With r2SCAN+D3, we obtain for SmNbO4 (C2/c) a mean atomic volume of 12.8 A^3/atom. Calculations on zinc blende gallium nitride (No. 216) with r2SCAN-L yield a calculated band gap of 1.78 eV. As measured, it has a band gap of 3.3 eV (zincblende, extrapolated to 0 K). With RPBE, we obtain for M'-type yttrium tantalate a cell length a of 5.159 angstrom, a unit-cell parameter b of 5.742 angstrom, a c-axis length of 5.352 angstrom and a unit cell parameter beta of 95.34 °. When YTaO4 (P2/c) is measured, a = 5.295, b = 5.46, c = 5.108 Å (M' monoclinic, 300 K, P2/a setting, powder XRD, on the paper's own axes). With SCAN, we obtain for zinc-blende CuCl (F-43m) a zone-center TO phonon frequency of 151 1/cm. As measured, it has a zone-centre TO phonon of 166 cm⁻¹ (zinc blende, 190 K, Raman).